Q: What does GGA-PBEsol give for tetragonal SrMgAu5 (space group I-4m2)?
A: The volume is 20 Å³ per atom.

Q: What does GGA-PBEsol give for tetrataenite (FeNi)?
A: The volume is 11 Å³ per atom.
As measured, it has a volume of 11.49 Å³/atom (diffraction).

Task: estimate the r2SCAN+SOC result for cubic PbNbF6 (space group Fm-3m).
Answer: volume 22 Å³ per atom

Task: estimate the GGA-PBEsol result for hexagonal MnPt3 (space group P6_3/mmc).
Answer: volume 15 Å³ per atom
Experimentally, MnPt3 (Pm-3m) has a volume of 14.83 Å³/atom (diffraction).

Task: estimate the r2SCAN+rVV10 result for orthorhombic Sc4Li2Al3Ga (space group Amm2).
Answer: volume 20 Å³ per atom

Task: estimate the r²SCAN result for tetragonal Nb5MoPt2 (space group P-4m2).
Answer: volume 17 Å³ per atom

Q: What does PET-MAD-S 1.6 (machine-learned potential) give for CuAu-I-type Ga2AsSb?
A: The volume is 26 Å³ per atom.

Q: What does PET-OMAD-S (machine-learned potential) give for monoclinic Li6Ba4TaNbN8 (space group C2)?
A: The volume is 15 Å³ per atom.

Q: What does rigid-ion Morse (force field) give for monoclinic SiGe5O12 (space group Cm)?
A: The volume is 14 Å³ per atom.

Q: What does GGA-PBEsol give for Tl2HgSiSe4 (space group I-42m)?
A: The volume is 26 Å³ per atom.

Q: What does MACE-MPA-0 (machine-learned potential) give for tetragonal La2CdZnSb2O2 (space group P-4m2)?
A: The volume is 22 Å³ per atom.

Task: estimate the GGA-PBEsol result for orthorhombic Nb2Al3Pt3 (space group Pmmn).
Answer: volume 15 Å³ per atom